Simulation summary

DFT-PBEsol predicts that Li2NbBiO6 (R3) (+4.5% biaxial strain in the (0001) plane) has a cell length a of 5.586 Å, a lattice parameter c of 14.12 Å, a density of 5.377 g cm⁻³, a ⟨dNN⟩ of 2.056 Å, a shortest Nb–X distance (X in the first shell) of 1.921 Å and a longest Nb bond length in the first coordination shell of 2.133 Å. DFT-PBEsol gives SnSiO4 (I-4) a cell length a of 5.259 Å, a lattice parameter c of 7.736 Å, a density of 3.273 g cm⁻³ and a ⟨dNN⟩ of 1.684 Å. DFT-PBEsol gives Ru2GeSi (P2_1) (under 4.5 GPa) a cell length a of 4.724 Å, a unit cell dimension b of 4.731 Å, a lattice parameter c of 4.738 Å, a density of 9.499 g cm⁻³, a ⟨dNN⟩ of 2.404 Å and a shortest Si–X distance (X in the first shell) of 2.387 Å. DFT-PBEsol predicts that GeCSe4 (C2/m) (under 1.5 GPa) has a cell length a of 11.07 Å, a unit cell dimension b of 6.203 Å, a lattice parameter c of 8.292 Å, a density of 4.673 g cm⁻³, a ⟨dNN⟩ of 2.035 Å and a shortest Se–X distance (X in the first shell) of 1.826 Å. DFT (r2SCAN) gives Ag2PbGeTe4 (Ama2) (-2.4% biaxial strain in the (001) plane) a cell length a of 10.92 Å, a unit cell dimension b of 11.17 Å, a lattice parameter c of 8.121 Å, a density of 6.743 g cm⁻³, a ⟨dNN⟩ of 2.701 Å and a shortest Pb–X distance (X in the first shell) of 3.165 Å. DFT-PBE predicts that AlGa2ScO6 (Cm) (under 3 GPa) has a cell length a of 11.03 Å, a unit cell dimension b of 3.026 Å, a lattice parameter c of 6.502 Å, a density of 4.890 g cm⁻³ and a ⟨dNN⟩ of 1.907 Å. DFT-PBE predicts that ZnGePAs (R3m) (ε_biax = +1% in the (0001) plane) has a cell length a of 4.031 Å, a lattice parameter c of 19.26 Å, a density of 4.484 g cm⁻³, a ⟨dNN⟩ of 2.417 Å, a shortest As–X distance (X in the first shell) of 2.414 Å and a longest As bond length in the first coordination shell of 2.416 Å. DFT-PBEsol predicts that Mo2N (R-3m) has a cell length a of 2.873 Å, a lattice parameter c of 14.76 Å, a density of 9.726 g cm⁻³, a ⟨dNN⟩ of 2.125 Å, a shortest N–X distance (X in the first shell) of 2.125 Å and a longest N bond length in the first coordination shell of 2.125 Å. Experiment gives Mo2N (phase not stated) a density of 9.46 g/cm³. DFT (LDA) gives CoRh (R-3m) (remark: not the ground state) a cell length a of 2.579 Å, a lattice parameter c of 12.27 Å, a density of 11.41 g cm⁻³ and a ⟨dNN⟩ of 2.529 Å. DFT-PBEsol predicts that SnLiSr (P6_3/mmc) (ε_biax = +1.5% in the (0001) plane) has a cell length a of 5.139 Å, a lattice parameter c of 14.69 Å, a density of 4.216 g cm⁻³, a ⟨dNN⟩ of 3.127 Å, a shortest Li–X distance (X in the first shell) of 2.977 Å and a longest Li bond length in the first coordination shell of 2.977 Å. DFT-PBE gives ZnSc2O4 spinel a cell length a of 8.819 Å, a density of 4.247 g cm⁻³ and a ⟨dNN⟩ of 2.072 Å. DFT-PBE gives SnZnCdO4 (Pmma) a cell length a of 6.256 Å, a unit cell dimension b of 3.298 Å, a lattice parameter c of 9.056 Å, a density of 6.409 g cm⁻³ and a ⟨dNN⟩ of 2.057 Å. rev-vdW-DF2 gives SnSb2Te4 (R-3m) a cell length a of 4.365 Å, a lattice parameter c of 41.55 Å, a density of 6.340 g cm⁻³, a ⟨dNN⟩ of 3.083 Å, a shortest Te–X distance (X in the first shell) of 3.029 Å and a longest Te bond length in the first coordination shell of 3.202 Å. When it is measured, a = 4.31, c = 41.7 Å (diffraction) and the density is 6.493 g/cm³ (trigonal, calculated from lattice parameters). PBE+D3(BJ) predicts that Mo2SSe3 (P-6m2) (ε_biax = -0.75% in the (0001) plane) has a cell length a of 3.220 Å, a lattice parameter c of 25.20 Å, a density of 6.761 g cm⁻³, a ⟨dNN⟩ of 2.482 Å, a shortest Se–X distance (X in the first shell) of 2.517 Å and a longest Se bond length in the first coordination shell of 2.525 Å. DFT-PBEsol gives Ti6CN5 (P2/m) (ε_biax = +1.6% in the (001) plane) a cell length a of 5.256 Å, a unit cell dimension b of 3.030 Å, a lattice parameter c of 7.238 Å, a density of 5.320 g cm⁻³, a ⟨dNN⟩ of 2.117 Å and a shortest N–X distance (X in the first shell) of 2.113 Å. PBE+D3(BJ) gives Ga3InTe4 (P3m1) (ε_biax = +4.5% in the (0001) plane) a cell length a of 4.315 Å, a lattice parameter c of 16.46 Å, a density of 5.221 g cm⁻³, a ⟨dNN⟩ of 2.662 Å, a shortest In–X distance (X in the first shell) of 2.629 Å and a longest In bond length in the first coordination shell of 2.857 Å. DFT-PBEsol gives Cd2STe (P3m1) (ε_[11-20] = -1%, uniaxial) a cell length a of 4.366 Å, a lattice parameter c of 14.30 Å, a density of 5.451 g cm⁻³, a ⟨dNN⟩ of 2.622 Å, a shortest Cd–X distance (X in the first shell) of 2.516 Å and a longest Cd bond length in the first coordination shell of 2.824 Å. DFT (r2SCAN) predicts that ZnCdO2 (P3m1) (ε_biax = +3% in the (0001) plane) has a cell length a of 3.497 Å, a lattice parameter c of 10.90 Å, a density of 6.034 g cm⁻³, a ⟨dNN⟩ of 2.053 Å, a shortest Zn–X distance (X in the first shell) of 1.955 Å and a longest Zn bond length in the first coordination shell of 2.075 Å. DFT (r2SCAN) predicts that Nb3Ta2C2N3 (Amm2) (ε_biax = +1% in the (001) plane) has a cell length a of 2.897 Å, a unit cell dimension b of 3.024 Å, a lattice parameter c of 25.70 Å, a density of 10.42 g cm⁻³, a ⟨dNN⟩ of 2.238 Å and a shortest N–X distance (X in the first shell) of 2.202 Å. DFT (r2SCAN) predicts that Mo3ZrN4 (P-3m1) (under 6 GPa) has a cell length a of 2.881 Å, a lattice parameter c of 11.46 Å, a density of 8.767 g cm⁻³, a ⟨dNN⟩ of 2.172 Å, a shortest Mo–X distance (X in the first shell) of 2.150 Å and a longest Mo bond length in the first coordination shell of 2.186 Å. DFT-PBEsol gives PdK2C2 (P-3m1) a cell length a of 5.062 Å, a lattice parameter c of 5.233 Å, a density of 2.983 g cm⁻³ and a ⟨dNN⟩ of 2.092 Å. In the lab, it shows a = 5.106 Å (298 K, neutron powder diffraction). DFT (r2SCAN) gives β-NaS (P6_3/mmc) (ε_biax = +1% in the (0001) plane) a cell length a of 4.487 Å, a lattice parameter c of 10.14 Å, a density of 2.068 g cm⁻³, a ⟨dNN⟩ of 2.520 Å, a shortest S–X distance (X in the first shell) of 2.151 Å and a longest S bond length in the first coordination shell of 2.151 Å. Experimentally, unstrained NaS (β, Li2O2 type, P63/mmc) has a = 4.494, c = 10.228 Å (X-ray diffraction) and a density of 2.05 g/cm³. DFT-PBE predicts that Al3Sc2Y2N7 (R-3m) (ε_biax = +1.2% in the (0001) plane) has a cell length a of 3.201 Å, a lattice parameter c of 53.63 Å, a density of 4.676 g cm⁻³, a ⟨dNN⟩ of 2.219 Å, a shortest Sc–X distance (X in the first shell) of 2.257 Å and a longest Sc bond length in the first coordination shell of 2.265 Å. DFT-PBEsol predicts that NbZrN2 (P-6m2) (ε_biax = -1% in the (0001) plane) has a cell length a of 3.012 Å, a lattice parameter c of 5.545 Å, a density of 8.088 g cm⁻³, a ⟨dNN⟩ of 2.205 Å, a shortest Zr–X distance (X in the first shell) of 2.262 Å and a longest Zr bond length in the first coordination shell of 2.262 Å.